DFT results

| formula | symmetry | case | functional | remark | result | observed |
|---|---|---|---|---|---|---|
| L10 PdPt | - | - | PET-OMat-S (machine-learned potential) | - | energy of formation 0.0 eV per atom | - |
| ordered Ge0.5Si0.5O2 | C2 | under 12 GPa | MACE-MPA-0 (machine-learned potential) | - | volume 12 Å³ per atom | - |
| ordered GeS0.5Se0.5 | - | sheet, both in-plane lattice constants changed by -1.2% | GGA-PBEsol | - | ionization potential 4.2 eV | - |
| Al4PAsSb2 | P3m1 | - | GGA-PBEsol | - | bulk modulus 63 GPa | - |
| CuInW2O8 | P2 | - | GGA-PBE | - | volume 12 Å³ per atom | CuInW2O8 (C2/c): volume 11.68 Å³/atom (diffraction) |
| WSi3O8 | C2 | - | GGA-PBE | doubtful: it includes the strain energy of another functional's geometry | energy of formation -2.4 eV per atom | - |
| tin sulfide (SnS) | - | sheet, both in-plane lattice constants changed by +1.5% | LDA | - | calculated band gap 1.3 eV | - |
| titanium cobalt nickel silicide (Ti3Co2Ni2Si5) | Pmm2 | - | GGA-PBE | - | volume 14 Å³ per atom | - |